DFT results

Formula & Symmetry & Case & Functional & Remark & Result & observed \\
\hline
Nb2VCN2 & Pm & P substituting for C (site 1 of 2), 1 in 4 & SG4 & doubtful: it includes the strain energy of another functional's geometry & substitutional energy 0.35 eV & - \\
PbCdZn6Se8 & P-42m, No. 111 & neutral missing selenium atom (V_Se) (4-fold site), supercell size: 32 atoms & r2SCAN meta-GGA & - & average outward movement of the atoms coordinating the defect site -0.168 Å; max. displacement of host atoms 1.098 Å & - \\
AgInSeTe & R3m & I substituting for Te, 1 in 7 & r2SCAN meta-GGA & - & substitutional energy -0.55 eV & - \\
GeBiTe3 & P-31m & sheet, 1 layer & rVV10 & - & E_vac − E_CBM 4.52 eV & - \\
V3B4 & Immm, No. 71 & - & r2SCAN meta-GGA & - & enthalpy of formation -0.88 eV atom⁻¹ & formation enthalpy = -486.6 kJ/mol (298 K) \\
In2Se(001) surface & Cmcm, No. 63 & film 12.0 angstroms in thickness & r2SCAN meta-GGA & - & average nearest-neighbour interatomic distance 2.857 Å; distance between the top and bottom atomic planes of the slab 9.707 Å; shortest interatomic contact 2.820 Å & - \\
Ta5Mo4Co & P4/mmm & - & r2SCAN meta-GGA & - & electronic DOS in a window of about ±0.2 eV centered on the Fermi energy 0.645 states/eV per atom & - \\
rock-salt TaC & - & - & r2SCAN meta-GGA & - & lattice constant a 13.39 Å & a = 4.459 Å (X-ray diffraction) \\
BaMo3Se3 & P63/m, No. 176 & - & HSE06 hybrid DFT & doubtful: it includes the strain energy of another functional's geometry & enthalpy of formation -0.95 eV atom⁻¹ & - \\
Sn2ZrTiS4Se4 & P-1 & - & OFR2 & doubtful: it includes the strain energy of another functional's geometry & formation energy referenced to the C2/m phases of SnZrS2Se2 and SnTiS2Se2 4.067 meV per atom & - \\
CaCo2SiGe & I4mm & - & optB88-vdW & doubtful: it includes the strain energy of another functional's geometry & enthalpy of formation -0.57 eV atom⁻¹ & - \\
Ti2Cr2C3 & R-3m & (10-11) surface, 5.1 Å film & DFT (PBEsol) & - & average nearest-neighbour interatomic distance 1.891 Å; distance between the top and bottom atomic planes of the slab 3.770 Å; shortest interatomic contact 1.801 Å & - \\
Ta2TiC3 & Pmmm, No. 47 & neutral tantalum-on-titanium antisite (Ta_Ti), 48-atom cell, μ_i = μ_i(pure element) & PET-MAD-S 1.6 (machine-learned potential) & - & formation energy E_f 0.84 eV & - \\
Ag2ZnCoTeO6 & C2 & - & r2SCAN meta-GGA & - & largest on-site spin moment 2.671 μB; median optical transition energy E_med 6.901 eV; formation energy referenced to the C2/m phases of Ag2Zn2TeO6 and Ag2Co2TeO6 -0.144 meV per atom & - \\
NbCoTe2 & Cmce & sheet, 1 layer & r2SCAN meta-GGA & - & vacuum work function 4.53 eV & - \\
Zr2TaSi2 & P4/mbm, No. 127 & - & PET-OMat-S (machine-learned potential) & - & elastic tensor component C44 108.0 GPa; VRH Poisson's ratio 0.241 & - \\
InGa3N3As & Cm & (010) surface, 8.7 Å film & r2SCAN meta-GGA & - & average nearest-neighbour interatomic distance 2.011 Å; distance between the top and bottom atomic planes of the slab 8.483 Å; shortest interatomic contact 1.863 Å & - \\
Hf3TiP4 & P3m1 & (11-20) surface, 5.4 Å film & HSE06 hybrid DFT & - & electronic DOS in a window of about ±0.2 eV centered on the Fermi energy 0.296 states/eV per atom & - \\
Mn2VS4 & C2/m, No. 12 & - & DFT (PBEsol) & - & shortest interatomic contact 2.242 Å & - \\
AuSb & R-3m, No. 166 & bismuth at the antimony position (Bi_Sb), 1 out of 14 & PET-MAD-S 1.6 (machine-learned potential) & - & substitutional energy 0.08 eV & - \\
β-KSiH3 & - & germanium at the silicon position (Ge_Si), 1 out of 8 & AM05 & - & calculated largest E_g near the Fermi energy 2.514 eV; calculated HOMO-LUMO gap 2.514 eV & - \\
MgCuP(11-20) surface & P63mc, No. 186 & film 5.9 angstroms in thickness & r2SCAN meta-GGA & doubtful: the cells may differ in a second way, such as a distortion that only some of them made, so their differences needn't come from the stated change & E_vac − E_CBM 3.31 eV & - \\
SrCu4As2 & P42/mnm, No. 136 & neutral missing strontium atom (V_Sr), supercell size: 28 atoms & HSE12s & - & electronic DOS in a window of about ±0.4 eV centered on the Fermi energy 0.203 states/eV per atom & - \\
HfCuSi2(100) surface & P4/nmm, No. 129 & film 7.3 angstroms in thickness & r2SCAN+SOC & - & electronic DOS in a window of about ±0.2 eV centered on the Fermi energy 0.505 states/eV per atom & - \\
CsK2Sb & Fm-3m & (110) surface, 6.0 Å film & DFT (PBEsol) & - & E_vac − E_CBM 1.79 eV & CsK2Sb (Fm-3m): electron affinity = 1.1 eV \\
Mg2SeTe(11-20) surface & R-3m, No. 166 & film 10.0 angstroms in thickness & MS0 & - & ionization energy 4.83 eV & - \\
Fe8Pt6CoPd & P-1, No. 2 & - & EAM (force field) & - & polycrystalline transverse sound velocity 1.900 km/s; Debye temperature Θ_D from the average sound velocity 274.0 K & - \\
BaCaSr2Cd4 & Pm, No. 6 & - & HSE06 hybrid DFT & - & calculated bandgap energy 0.00 eV & - \\
SnPb5O8 & P2/m & - & DFT (PBEsol) & - & strong optical absorption onset E_onset at 10 μm⁻¹ 2.216 eV; reflectance at 589 nm 26.47 %; index of refraction n for 589 nm light 3.070; extinction coefficient at 589 nm 0.367; index of refraction n for 193 nm light 1.930; extinction coefficient at 193 nm 1.650 & - \\
Sr2PdAuIn4(010) surface & Amm2, No. 38 & film 11.4 angstroms in thickness & BEEF-vdW & doubtful: it includes the strain energy of another functional's geometry & surface energy 0.73 J/m² & - \\
Hf4VC5 & I4/mmm, No. 139 & - & DFT (PBEsol) & - & elastic tensor component C33 566.4 GPa; elastic tensor component C44 173.2 GPa; VRH Poisson's ratio 0.200; polycrystalline P-wave velocity 6.561 km/s; polycrystalline transverse sound velocity 4.018 km/s; Debye temperature Θ_D from the average sound velocity 583.5 K & - \\
TiNi3Zn2 & P4/mmm, No. 123 & - & DFT (PBEsol) & - & elastic tensor component C33 200.7 GPa; elastic tensor component C44 105.6 GPa; VRH Poisson's ratio 0.363; polycrystalline P-wave velocity 5.370 km/s; polycrystalline transverse sound velocity 2.489 km/s; Debye temperature Θ_D from the average sound velocity 364.9 K & - \\